Calculated properties

SnGeSi2O8 (Pm), +1% biaxial strain in the (001) plane by DFT (PBE) -> calculated electronic band gap 2.05 eV
B2AsSb (P3m1), -0.8% biaxial strain in the (0001) plane by PW91 -> volume per atom 16.3 A^3/atom
Zr2GeO6 (Immm) by SevenNet-l3i5 (machine-learned potential) -> volume per atom 10.8 A^3/atom
infinite-layer CaCuO2 by DFT (PBEsol) -> bulk modulus 134 GPa [experiment: bulk modulus 96 GPa]
CaMoS2Cl (I-4m2), -1.5% [100] uniaxial strain by DFT-LDA -> DOS within ~0.2 eV of E_F 0.552 states/eV per atom, uniaxial tensile stress (negative in compression) -1.039 GPa
CoAuCu2Sn4 (P3m1) by DFT (PBEsol) -> formation energy per atom -0.02 eV/atom
MgZnSe2 (R3m) by HSE06@PBE -> calculated min. direct gap 2.639 eV
spinel CdGa2O4 (Fd-3m), +1% uniaxial strain along [110] by DFT (PBE) -> E(ε) − E(0) 0.411 meV atom⁻¹, uniaxial tensile stress (negative in compression) 1.535 GPa